AlIn2Y2N5 [R-3m, rhombohedral], +1.5% shear strain between [0001] and [11-20]; PBEsol; E_strained − E_unstrained 0.772 meV per atom; shear stress τ 1.331 GPa
wolframite-type scandium orthoniobate [P2/c, monoclinic], +3% biaxial strain in the (001) plane, other dimensions held; r²SCAN; E_strained − E_unstrained 25.36 meV per atom; direction-averaged in-plane stress σ_ip (positive for tension) 10.85 GPa
ordered Na0.5Li0.5InTe2 [I-4, tetragonal]; PET-OMAD-S+D3(BJ) (machine-learned potential); softest optical mode frequency at q = 0 (negative if unstable) 16.96 cm-1
NbLaCa2O6 [R3, rhombohedral]; PBEsol (remark: doubtful); average electron effective mass 2.61 m0
SnHfCu [P63mc, hexagonal]; PBEsol; volume per atom 17.9 Å³ per atom
Be3Mg2STe4 [R3m, rhombohedral]; r²SCAN; calculated minimum direct energy gap 1.790 eV
D022 VNi3 [I4/mmm]; LDA; volume per atom 10.5 Å³ per atom [experimental value: volume 11.14 Å³/atom (diffraction)]
BiSrAsO6 [P312, trigonal], +1.2% biaxial strain in the (0001) plane; r²SCAN; calculated band gap 1.97 eV
Ga3Ni3Ir3Mg2Li [Imm2, orthorhombic]; r²SCAN; formation energy per atom -0.41 eV per atom
LiInTe2 [P-3m1], at 6 GPa; PBE0+SOC; softest optical mode frequency at q = 0 (negative if unstable) 103.8 cm-1
Sc2CuAgSe4 [I-42m, tetragonal]; r2SCAN+D3(BJ)-ATM; formation energy per atom -1.13 eV per atom
Fe7Mn2 [P-31m, trigonal]; HSEsol (remark: not the ground state; doubtful); density of states within about 0.2 eV of the Fermi energy 0.929 states/eV per atom
ordered AlP0.5As0.5 [P-4m2, tetragonal], -2% biaxial strain in the (110) plane; GFN1-xTB (tight binding); E_strained − E_unstrained 5.135 meV per atom; direction-averaged in-plane stress σ_ip (positive for tension) -1.968 GPa
PbSi7 [Cmm2, orthorhombic]; LDA; density of states within about 0.2 eV of the Fermi energy 0.104 states/eV per atom
CrSi2-type tantalum digermanide, +1.5% shear strain between [0001] and [1-100]; PBEsol; density of states within about 0.2 eV of the Fermi energy 0.371 states/eV per atom; E_strained − E_unstrained 1.190 meV per atom; shear stress τ 1.606 GPa
HfCu4Zn [F-43m]; PBEsol (remark: doubtful); intrinsic resistivity at 300 K 26.0 μΩ·cm
Ni3Hf [Pm-3m, cubic]; LDA (remark: doubtful: the average over energy may be far from the value at the Fermi level itself, and can even change the other way); density of states within about 0.2 eV of the Fermi energy 0.701 states/eV per atom
GaCd2NaSe4 [I-42m, tetragonal]; PET-MAD-S 1.6 (machine-learned potential); bulk modulus B_0 41 GPa
ScBrI2 [C2/m, monoclinic]; r2SCAN+D3(BJ) (remark: without LO-TO splitting); highest optical phonon frequency at Γ 263 cm-1
CuZn2 [P4/nmm, tetragonal], -3.6% biaxial strain in the (001) plane, other dimensions held; PBEsol; softest optical mode frequency at q = 0 (negative if unstable) 92.48 cm-1
PtRhCo8 [P4/m, tetragonal]; WC; net magnetic moment μ 1.47 Bohr magnetons per atom
ordered SnGe1.5Si0.5N4 [R3m, rhombohedral], -1.5% uniaxial strain along [0001]; HSE06; calculated minimum direct energy gap 2.942 eV
TlRbI2O6 [Pm, monoclinic]; BLYP; volume per atom 21.7 Å³ per atom
Al2Zn2Ca [P4/nmm, tetragonal]; HSE06 (remark: doubtful); density of states within about 0.2 eV of the Fermi energy 0.291 states/eV per atom